VNb3Mo3Al in R3 by GGA-PBEsol => calculated E_gap 0.00 eV
Cl6 In1 Rb1 Zn1 in P312 by PBEsol+D3 (remark: doubtful) => hole effective mass (harmonic mean over directions) 3.284 m_0
C2H5N11O2 in P-1, at 4.5 GPa by r2SCAN+D3(BJ) (remark: doubtful) => electron effective mass m* 6.32 m_0
B1 Hf4 N4 Ti1 in I4/m by GGA-PBEsol => ΔH_f -1.73 eV/atom
Mo1 N2 Ta1 in Pmm2, Pmm2 order with 33% unlike pairs by LAK (remark: doubtful: it includes the strain energy of another functional's geometry) => energy per atom referenced to the Pmm2-ordered phase with 17% unlike pairs -0.170 meV/atom
Y2Ru2O7 in Fd-3m by r2SCAN meta-GGA => volume per atom 11.9 Å³ per atom
Pd7 V1 in I4/mmm by r2SCAN meta-GGA => unit-cell edge length a 3.910 Å, cell length c 15.35 Å, density 11.26 g cm⁻³, average nearest-neighbour interatomic distance 2.697 Å, shortest V nearest-neighbour distance 2.674 Å, maximum distance from V to its first-shell neighbors 2.765 Å
Al4 Cu1 Rh2 in R-3m by vdW-DF => electronic density of states near the Fermi level (within about 0.2 eV) 0.283 states/eV per atom
Fe3Al in Fm-3m, +1.5% uniaxial strain along [110], other dimensions held by MS-B86bl => electronic density of states near the Fermi level (within about 0.2 eV) 1.025 states/eV per atom, average electron speed at the Fermi level 2.645 10⁵ m/s, spin polarization near E_F -55.97 %, max. atomic spin moment m_s 2.393 Bohr magnetons, E(ε) − E(0) 1.231 meV/atom, longitudinal stress in uniaxial tension (+) or compression (−) 2.367 GPa; vs measured: unstrained Fe3Al (ordered bcc, Fm-3m): ordered moment = 2.14 μB (for Fe, Fe site with eight Fe neighbours)
Ag3 Ba2 Li1 Sn4 in P-4m2 by GGA-PBEsol => ΔH_f -0.45 eV/atom
Pb2SnHf3O9 in P4/mmm by DFT-LDA (remark: doubtful) => hole effective mass (harmonic mean over directions) 0.459 m_0
Cu1 Fe1 Ga2 Ir2 Ti2 in P-4m2 by GGA-PBEsol => volume per atom 13.6 Å³ per atom
Mn2 U1 in Imma by DFT-LDA => electronic density of states near the Fermi level (within about 0.2 eV) 1.525 states/eV per atom
GdRhP in I41md by GGA-PBEsol => electronic density of states near the Fermi level (within about 0.2 eV) 0.507 states/eV per atom, spin polarization near E_F 7.98 %, max. atomic spin moment m_s 6.930 Bohr magnetons
As1 F6 Li1 Rb2 in Fm-3m by HSE06 hybrid DFT => unit-cell edge length a 8.435 Å, density 4.060 g cm⁻³, average nearest-neighbour interatomic distance 2.255 Å, shortest As nearest-neighbour distance 2.061 Å, maximum distance from As to its first-shell neighbors 2.061 Å
O2 Zr1 in P3121 by r2SCAN meta-GGA => volume per atom 25.3 Å³ per atom; vs measured: O2 Zr1 (P21/c): volume = 11.70 Å³/atom (diffraction)
C3 Ge3 Si5 Sn1 in P3m1 by PET-MAD-S 1.6 (machine-learned potential) (remark: without LO-TO splitting) => maximum zone-center phonon frequency (no LO-TO splitting) 824 cm^-1
Ag1 Co8 Ni1 Pt2 in P2/m, -1% uniaxial strain along [010] by PET-OMat-S (machine-learned potential) => E(ε) − E(0) 0.373 meV/atom, longitudinal stress in uniaxial tension (+) or compression (−) -0.991 GPa
Mg1 Se3 Te1 Zn3 in Amm2 by r2SCAN meta-GGA => ΔH_f -0.92 eV/atom
F5 I1 in Cmc21, +3% biaxial strain in the (001) plane by HSE06+D3 => calculated lowest direct band-gap energy E_dir 6.624 eV, E(ε) − E(0) 0.244 meV/atom, mean in-plane stress σ_∥ (positive = tensile) 0.359 GPa
C2 Cr1 N2 Nb3 in P3m1 by r2SCAN meta-GGA => ΔH_f -0.61 eV/atom
Br4 Cd1 Na2 in Cmmm, -1.5% uniaxial strain along [001] by GGA-PBEsol => volume per atom 28.8 Å³ per atom
AsSCl in P-1 by vdW-DF => electron effective mass m* 0.57 m_0
C7H5NO5 in P-1, +1.5% biaxial strain in the (001) plane, other dimensions held by r2SCAN+D3(BJ) (remark: doubtful) => hole effective mass (harmonic mean over directions) 3.956 m_0